Simulation summary

1. HfSnTe4 [#115]: PBE calculated energy band gap 0.0 eV
2. YAlO3 [#167], lattice parameters set to YCrO3 values: HSE06 calculated energy band gap 6.3 eV
3. KNaI2 [R-3m], +3% biaxial strain in the (0001) plane, other dimensions held: PBE calculated energy band gap 3.6 eV
4. HGaO2 [Pnnm]: GW (G0W0 from PBE) calculated energy band gap 5.5 eV [experiment: HGaO2 (Pnma): band gap = 4.9 eV (nanostructure, UV-vis absorption)]
5. CsAgO [#139], initially I4/mmm: HSE06@PBE calculated energy band gap 3.0 eV
6. NaCl-type AgCl, +2% (001) biaxial strain: LDA calculated energy band gap 0.5 eV [experiment: unstrained AgCl (Fm-3m): band gap = 3.2 eV (indirect)]
7. LiScS2 [#187]: PBEsol (remark: doubtful) calculated energy band gap 1.0 eV
8. ordered In0.5Ga0.5N [#156]: HSE06@PBE calculated energy band gap 1.2 eV [experiment: In0.5Ga0.5N (alloy, wurtzite, P63mc): band gap = 1.75 eV (film, 295 K, optical absorption)]
9. HfTaSi [#38], uniaxial [010] strain of +1.5%: PBEsol calculated energy band gap 0.0 eV
10. VSiC2 [#115]: LDA calculated energy band gap 0.0 eV
11. Pb2ZrTiO6 [I4mm]: r2SCAN calculated energy band gap 2.6 eV
12. Ga5AlN6 [#156], -2.4% (10-10) biaxial strain: r2SCAN calculated energy band gap 2.8 eV
13. rutile SnO2 [P42/mnm], -3% uniaxial strain along [001], other dimensions held: HSE06@PBE calculated energy band gap 3.2 eV [experiment: unstrained SnO2 (P42/mnm): band gap = 3.6 eV (300 K, optical)]
14. Li3LaPSb [#156]: HSE06 calculated energy band gap 0.6 eV
15. BaPb3Al2Nb2O12 [#107]: r2SCAN+rVV10 calculated energy band gap 1.4 eV
16. double perovskite Sr2MgWO6 [#87], -2.4% (001) biaxial strain: GLLB-SC calculated energy band gap 5.2 eV [experiment: unstrained Sr2MgWO6 (I4/m): optical gap = 3.6 eV (at room temperature, from the onset of optical absorption)]
17. LiGeTaO5 [#15], uniaxial [010] strain of +1.2%: HSE06@PBE calculated energy band gap 5.8 eV
18. ordered Cd0.5Zn0.5S0.5Se0.5 [#156], -1% (0001) biaxial strain: HSE06@PBE calculated energy band gap 1.4 eV [experiment: Cd0.5Zn0.5S0.5Se0.5 (wurtzite, P63mc): band gap = 2.45 eV (film, 300 K, optical transmission)]
19. BN, 2D slab: PBEsol0 calculated energy band gap 6.4 eV
20. CsNbWO6 [#74], +3% (100) biaxial strain: r2SCANh calculated energy band gap 3.7 eV [experiment: unstrained CsNbWO6 (alloy, Fd-3m): band gap = 3.5 eV (diffuse reflectance)]
21. ordered FeGe0.5Si0.5 [#4]: r2SCAN calculated energy band gap 0.0 eV
22. YTaO4 [P-4m2], at 6 GPa: GW (G0W0 from LDA) (remark: doubtful: the step to a band edge, which was taken from another method's bands, may not hold here) calculated energy band gap 3.9 eV [experiment: YTaO4 (P2/c) at ambient pressure: band gap = 5.1 eV (powder, absorption edge and luminescence excitation)]
23. TaNbO5 [#25], +1% (100) biaxial strain: PBE calculated energy band gap 2.1 eV
24. TiSe2 [#137], external pressure of 4 GPa: PBE calculated energy band gap 0.0 eV [experiment: TiSe2 (1T, normal state (1x1x1), P-3m1) at ambient pressure: band gap = 0.07 eV (300 K, earlier equilibrium experiments)]